Calculated properties

We ran GFN1-xTB (tight binding) on a Sb atom occupying a S lattice site (site 3 of 7) in W₃MoS₇Se (P3m1) (14.3% Sb) (remark: doubtful: it relaxed to a cell whose proportions differ from the given one's by over 8%) and found that its calculated energy gap between occupied and unoccupied states is 0.000 eV. When an As atom occupying a Se lattice site (site 1 of 4) in a sheet of Sn₂GeS₂Se₄ (8.33% As) is calculated with PBE+D3(BJ), the calculated energy gap between occupied and unoccupied states is 0.000 eV. When a neutral As vacancy defect (site 3 of 4) in Ge₃As₄ (P31c) (28-atom cell) is calculated with MS2, the calculated energy gap between occupied and unoccupied states is 0.000 eV. We ran r²SCAN on a neutral H interstitial in InGa4Sb5 (Cm) (30-atom cell) and found that its calculated energy gap between occupied and unoccupied states is 0.000 eV. We ran GGA-PBEsol on a Ga atom occupying a Ge lattice site in magnesium germanium nitride (P3m1) (under +1.6% of biaxial strain in the (0001) plane (on the ordered crystal's own axes), 11.1% Ga) and found that its calculated energy gap between occupied and unoccupied states is 0.000 eV and its calculated largest energy gap near the Fermi level is 0.203 eV. Experimentally, MgGeN2 (Pna21) has a band gap of 4.28 eV (film, optical transmittance). We ran GGA-PBEsol on a neutral Ge vacancy defect (site 1 of 3) in ordered Sn₀.₂Si₀.₃Ge₀.₅ (I4̄m2) (30-atom cell) and found that its calculated energy gap between occupied and unoccupied states is 0.000 eV. When a neutral As vacancy defect (next to 4 Al) in GaAl₂As₃ (P3m1) (24-atom cell) is calculated with HSEsol, the calculated energy gap between occupied and unoccupied states is 0.000 eV. We ran WC on BiSb₃S₂Te₄ (P1) and found that its calculated energy gap between occupied and unoccupied states is 0.083 eV. We ran B3LYP on N substituting for O in LiAlO2 (P41212) (12.5% N) and found that its calculated energy gap between occupied and unoccupied states is 3.006 eV, its total magnetic moment per cell is 1 μ_B and its largest local magnetic moment (spin contribution) is 0.556 μ_B. When a N atom occupying a S lattice site in PdSeS (P2₁/c) (1 in 8) is calculated with GGA-PBE (remark: doubtful: the moment doesn't fit the electron count, so bands are partly filled on this k-mesh), the calculated energy gap between occupied and unoccupied states is 0.000 eV. When a Mn atom occupying a Zn lattice site (site 1 of 4) in MgZn₂O₃ (P3m1) (1 in 12) is calculated with PBEsol0, the calculated energy gap between occupied and unoccupied states is 2.622 eV, the total magnetic moment per cell is 5 μ_B and the largest local magnetic moment (spin contribution) is 4.470 μ_B. We ran HSE on a neutral S-on-Te antisite (site 4 of 4) in MoSTe (P3m1) (36-atom cell) and found that its calculated energy gap between occupied and unoccupied states is 0.188 eV. When a vanadium atom occupying a Ti lattice site in Ti₃MnO₈ (P6₃mc) (1 in 6) is calculated with PBE+U, the calculated energy gap between occupied and unoccupied states is 1.108 eV. We ran DFT-LDA on neutral interstitial Si in ordered Sr₀.₇₅Ca₀.₂₅Si₂ (R32) (24-atom cell) and found that its calculated energy gap between occupied and unoccupied states is 0.000 eV. We ran PBE+D3(BJ) on a Sn atom occupying a Sb lattice site in Sb₂Se₂Te (R3̄m) (under +3% of biaxial strain in the (0001) plane (on the ordered crystal's own axes), 1 in 14) and found that its calculated energy gap between occupied and unoccupied states is 0.000 eV. When a neutral N vacancy defect (next to 1 Si) in ordered Sn₁.₅Si₁.₅N₄ (P6̄) (28-atom cell) is calculated with HSE, the calculated energy gap between occupied and unoccupied states is 0.000 eV. We ran HSE06@PBE on a neutral O vacancy defect in RbLi₆BiO₆ (R3̄m) (28-atom cell) and found that its calculated energy gap between occupied and unoccupied states is 1.604 eV. We ran DFT-LDA on Pb substituting for In in ZnCdIn4S8 (I-4m2) (1 in 8) and found that its calculated energy gap between occupied and unoccupied states is 0.000 eV. We ran DFT-LDA on ordered In₀.₄Ga₀.₆As (Cm) and found that its calculated energy gap between occupied and unoccupied states is 0.047 eV. When Na5MnO4 (Pmn21) is calculated with HSE03, the calculated energy gap between occupied and unoccupied states is 2.510 eV and the largest local magnetic moment (spin contribution) is 3.622 μ_B. We ran DFT-LDA on β-dimagnesium silicide and found that its calculated energy gap between occupied and unoccupied states is 0.158 eV. When neutral interstitial In in ordered In₀.₇₅Ga₀.₂₅N (R3m) (32-atom cell) is calculated with GGA-PBEsol, the calculated energy gap between occupied and unoccupied states is 0.000 eV. When neutral antisite W on the Mo sublattice (site 2 of 3) in WMo₃S₄Te₄ (P3m1) (36-atom cell) is calculated with rev-vdW-DF2, the calculated energy gap between occupied and unoccupied states is 0.000 eV. We ran r²SCAN on a neutral Ge interstitial in hexagonal-diamond Ge (P63/mmc) (48-atom cell) and found that its calculated energy gap between occupied and unoccupied states is 0.000 eV. When Al substituting for Zn in Ir2ZnB2 (I4/mmm) (1 in 5) is calculated with r²SCAN, the calculated energy gap between occupied and unoccupied states is 0.000 eV. When a neutral Si vacancy in Ge6Si (C2/m) (56-atom cell) is calculated with DFT-LDA, the calculated energy gap between occupied and unoccupied states is 0.000 eV. We ran HSE on a neutral P-on-N antisite (site 1 of 3) in Ga4Al2N3P3 (P3m1) (36-atom cell) and found that its calculated energy gap between occupied and unoccupied states is 0.054 eV. We ran PBE0@PBE on a neutral O interstitial in CdZnIn4O8 (F-43m) (28-atom cell) and found that its calculated energy gap between occupied and unoccupied states is 2.726 eV. When Si substituting for P in CaZn2P2 (C2/m) (under +1.5% of biaxial strain in the (11-20) plane, 25% Si) is calculated with PBEsol+D3(BJ), the calculated energy gap between occupied and unoccupied states is 0.000 eV. We ran HSE on In2AlNP2 (P3m1) and found that its calculated energy gap between occupied and unoccupied states is 0.154 eV. We ran HSE06@PBE on a C atom occupying a N lattice site (site 4 of 8) in Ge₂SiN₄ (Pm) (1 in 16) and found that its calculated energy gap between occupied and unoccupied states is 1.898 eV, its total magnetic moment per cell is 1 μ_B and its largest local magnetic moment (spin contribution) is 0.227 μ_B. When CdZn₄S₄Te (Cm) is calculated with GGA-PBE, the calculated energy gap between occupied and unoccupied states is 0.074 eV.